Simulation summary

* tetragonal GeS2 in I-42d, temperature: 300: Boltzmann equation in r²SCAN+rVV10 average lattice thermal conductivity at 300 K (r2SCAN+rVV10) 7.1 W/mK, worst-direction phonon thermal conductivity kph at 300 K (Boltzmann transport, r2SCAN) 6.01 W/mK, lattice thermal conductivity anisotropy ratio κ_max/κ_min at 300 K (BTE, r2SCAN) 1.56, mean ratio of phonon line width to phonon frequency at 300 K (DFT-BTE, r2SCAN) 0.60 %, proportion of κL due to wave-like phonon tunnelling at 300 K (Boltzmann equation, r2SCAN) 1.00 %
* Ga2TeS4 in I4/m, no. 87, temperature: 300: Boltzmann equation in r²SCAN+rVV10 average lattice thermal conductivity at 300 K (r2SCAN+rVV10) 6.5 W/mK, worst-direction phonon thermal conductivity kph at 300 K (Boltzmann transport, r2SCAN) 5.61 W/mK, lattice thermal conductivity anisotropy ratio κ_max/κ_min at 300 K (BTE, r2SCAN) 1.46, mean ratio of phonon line width to phonon frequency at 300 K (DFT-BTE, r2SCAN) 1.70 %, proportion of κL due to wave-like phonon tunnelling at 300 K (Boltzmann equation, r2SCAN) 1.85 %
* CsRbHfO3 in Pnma, no. 62, temperature: 300: Boltzmann equation in r²SCAN+rVV10 average lattice thermal conductivity at 300 K (r2SCAN+rVV10) 1.55 W/mK, worst-direction phonon thermal conductivity kph at 300 K (Boltzmann transport, r2SCAN) 1.15 W/mK, lattice thermal conductivity anisotropy ratio κ_max/κ_min at 300 K (BTE, r2SCAN) 2.00, mean ratio of phonon line width to phonon frequency at 300 K (DFT-BTE, r2SCAN) 3.42 %, proportion of κL due to wave-like phonon tunnelling at 300 K (Boltzmann equation, r2SCAN) 14.38 %
* AlSiSe in R-3m, no. 166, temperature: 300: Boltzmann equation in r²SCAN+rVV10 average lattice thermal conductivity at 300 K (r2SCAN+rVV10) 24.7 W/mK, worst-direction phonon thermal conductivity kph at 300 K (Boltzmann transport, r2SCAN) 1.95 W/mK, lattice thermal conductivity anisotropy ratio κ_max/κ_min at 300 K (BTE, r2SCAN) 18.46, mean ratio of phonon line width to phonon frequency at 300 K (DFT-BTE, r2SCAN) 0.50 %, proportion of κL due to wave-like phonon tunnelling at 300 K (Boltzmann equation, r2SCAN) 0.00 %
* ZnInGaSnP4 in I-4, no. 82, temperature: 300: Boltzmann equation in r²SCAN+rVV10 average lattice thermal conductivity at 300 K (r2SCAN+rVV10) 39.6 W/mK, worst-direction phonon thermal conductivity kph at 300 K (Boltzmann transport, r2SCAN) 37.48 W/mK, lattice thermal conductivity anisotropy ratio κ_max/κ_min at 300 K (BTE, r2SCAN) 1.08, mean ratio of phonon line width to phonon frequency at 300 K (DFT-BTE, r2SCAN) 0.34 %, proportion of κL due to wave-like phonon tunnelling at 300 K (Boltzmann equation, r2SCAN) 0.16 %
* zinc-blende GaP in F-43m, temperature: 300: Boltzmann equation in r²SCAN+rVV10 average lattice thermal conductivity at 300 K (r2SCAN+rVV10) 107.3 W/mK, worst-direction phonon thermal conductivity kph at 300 K (Boltzmann transport, r2SCAN) 107.25 W/mK, lattice thermal conductivity anisotropy ratio κ_max/κ_min at 300 K (BTE, r2SCAN) 1.00, mean ratio of phonon line width to phonon frequency at 300 K (DFT-BTE, r2SCAN) 0.50 %, proportion of κL due to wave-like phonon tunnelling at 300 K (Boltzmann equation, r2SCAN) 0.00 % [experiment: thermal conductivity = 77 W/(m K) (300 K, handbook value)]
* TlCuSe4 in P212121, no. 19, temperature: 300: Boltzmann equation in r²SCAN+rVV10 average lattice thermal conductivity at 300 K (r2SCAN+rVV10) 0.40 W/mK, worst-direction phonon thermal conductivity kph at 300 K (Boltzmann transport, r2SCAN) 0.28 W/mK, lattice thermal conductivity anisotropy ratio κ_max/κ_min at 300 K (BTE, r2SCAN) 2.18, mean ratio of phonon line width to phonon frequency at 300 K (DFT-BTE, r2SCAN) 4.80 %, proportion of κL due to wave-like phonon tunnelling at 300 K (Boltzmann equation, r2SCAN) 26.00 %
* chalcopyrite cadmium tin phosphide, temperature: 300: Boltzmann equation in r²SCAN+rVV10 average lattice thermal conductivity at 300 K (r2SCAN+rVV10) 16.8 W/mK, worst-direction phonon thermal conductivity kph at 300 K (Boltzmann transport, r2SCAN) 16.69 W/mK, lattice thermal conductivity anisotropy ratio κ_max/κ_min at 300 K (BTE, r2SCAN) 1.01, mean ratio of phonon line width to phonon frequency at 300 K (DFT-BTE, r2SCAN) 0.48 %, proportion of κL due to wave-like phonon tunnelling at 300 K (Boltzmann equation, r2SCAN) 0.61 % [experiment: thermal conductivity = 14 W/(m K) (chalcopyrite, 300 K)]
* BeHfSe2 in P63mc, no. 186, temperature: 300: Boltzmann equation in r²SCAN+rVV10 average lattice thermal conductivity at 300 K (r2SCAN+rVV10) 22.7 W/mK, worst-direction phonon thermal conductivity kph at 300 K (Boltzmann transport, r2SCAN) 15.49 W/mK, lattice thermal conductivity anisotropy ratio κ_max/κ_min at 300 K (BTE, r2SCAN) 1.70, mean ratio of phonon line width to phonon frequency at 300 K (DFT-BTE, r2SCAN) 0.44 %, proportion of κL due to wave-like phonon tunnelling at 300 K (Boltzmann equation, r2SCAN) 0.18 %
* Pt2GeS6 in P-31m, no. 162, temperature: 300: Boltzmann equation in r²SCAN+rVV10 average lattice thermal conductivity at 300 K (r2SCAN+rVV10) 35.9 W/mK, worst-direction phonon thermal conductivity kph at 300 K (Boltzmann transport, r2SCAN) 2.45 W/mK, lattice thermal conductivity anisotropy ratio κ_max/κ_min at 300 K (BTE, r2SCAN) 21.46, mean ratio of phonon line width to phonon frequency at 300 K (DFT-BTE, r2SCAN) 0.35 %, proportion of κL due to wave-like phonon tunnelling at 300 K (Boltzmann equation, r2SCAN) 0.32 %
* Tl2BaSnTe4 in P-421c, no. 114, temperature: 300: Boltzmann equation in r²SCAN+rVV10 average lattice thermal conductivity at 300 K (r2SCAN+rVV10) 0.27 W/mK, worst-direction phonon thermal conductivity kph at 300 K (Boltzmann transport, r2SCAN) 0.24 W/mK, lattice thermal conductivity anisotropy ratio κ_max/κ_min at 300 K (BTE, r2SCAN) 1.23, mean ratio of phonon line width to phonon frequency at 300 K (DFT-BTE, r2SCAN) 4.92 %, proportion of κL due to wave-like phonon tunnelling at 300 K (Boltzmann equation, r2SCAN) 34.44 %
* ScAlBr6 in R3, temperature: 300: Boltzmann equation in r²SCAN+rVV10 average lattice thermal conductivity at 300 K (r2SCAN+rVV10) 1.99 W/mK, worst-direction phonon thermal conductivity kph at 300 K (Boltzmann transport, r2SCAN) 0.67 W/mK, lattice thermal conductivity anisotropy ratio κ_max/κ_min at 300 K (BTE, r2SCAN) 3.97, mean ratio of phonon line width to phonon frequency at 300 K (DFT-BTE, r2SCAN) 3.55 %, proportion of κL due to wave-like phonon tunnelling at 300 K (Boltzmann equation, r2SCAN) 6.29 %
* IrGeAs in Pmn21, no. 31, temperature: 300: Boltzmann equation in r²SCAN+rVV10 average lattice thermal conductivity at 300 K (r2SCAN+rVV10) 21.9 W/mK, worst-direction phonon thermal conductivity kph at 300 K (Boltzmann transport, r2SCAN) 20.56 W/mK, lattice thermal conductivity anisotropy ratio κ_max/κ_min at 300 K (BTE, r2SCAN) 1.17, mean ratio of phonon line width to phonon frequency at 300 K (DFT-BTE, r2SCAN) 0.49 %, proportion of κL due to wave-like phonon tunnelling at 300 K (Boltzmann equation, r2SCAN) 0.31 %
* K5SnP3 in P21/c, no. 14, temperature: 300: Boltzmann equation in r²SCAN+rVV10 average lattice thermal conductivity at 300 K (r2SCAN+rVV10) 0.63 W/mK, worst-direction phonon thermal conductivity kph at 300 K (Boltzmann transport, r2SCAN) 0.53 W/mK, lattice thermal conductivity anisotropy ratio κ_max/κ_min at 300 K (BTE, r2SCAN) 1.38, mean ratio of phonon line width to phonon frequency at 300 K (DFT-BTE, r2SCAN) 4.21 %, proportion of κL due to wave-like phonon tunnelling at 300 K (Boltzmann equation, r2SCAN) 40.58 %
* TlAgMn3Te4 in Ima2, temperature: 300: Boltzmann equation in r²SCAN+rVV10 (remark: without scattering by spins) average lattice thermal conductivity at 300 K (r2SCAN+rVV10) 0.30 W/mK, worst-direction phonon thermal conductivity kph at 300 K (Boltzmann transport, r2SCAN) 0.18 W/mK, lattice thermal conductivity anisotropy ratio κ_max/κ_min at 300 K (BTE, r2SCAN) 2.08
* tungstenite (tungsten disulfide) in P63/mmc, no. 194, temperature: 300: Boltzmann equation in r²SCAN+rVV10 average lattice thermal conductivity at 300 K (r2SCAN+rVV10) 131.1 W/mK, worst-direction phonon thermal conductivity kph at 300 K (Boltzmann transport, r2SCAN) 1.90 W/mK, lattice thermal conductivity anisotropy ratio κ_max/κ_min at 300 K (BTE, r2SCAN) 102.74, mean ratio of phonon line width to phonon frequency at 300 K (DFT-BTE, r2SCAN) 0.15 %, proportion of κL due to wave-like phonon tunnelling at 300 K (Boltzmann equation, r2SCAN) 0.03 % [experiment: thermal conductivity = 53 W/(m K) (bilayer)]